Calculated properties

1. MnRuSn4 (I422, No. 97): r²SCAN energy of formation -0.07 eV/atom
2. cementite-type PPd3, NSP calculation: r²SCAN energy of formation -0.51 eV/atom
3. GaMnNi2 (I4/mmm, No. 139): r²SCAN energy of formation -0.39 eV/atom; vs experiment: GaMnNi2 (Fm-3m): formation enthalpy = -119.2 kJ/mol (298 K, direct reaction calorimetry)
4. FeCo4Al (P3m1): r2SCAN+rVV10 energy of formation -0.22 eV/atom